InAs (P42/mnm)
functional: WC
volume: 29.7 A^3/atom
lab value: InAs (F-43m): volume = 27.79 Å³/atom (diffraction)

Hf2SnS3Se3 (P3m1)
functional: BEEF-vdW
volume: 26.3 A^3/atom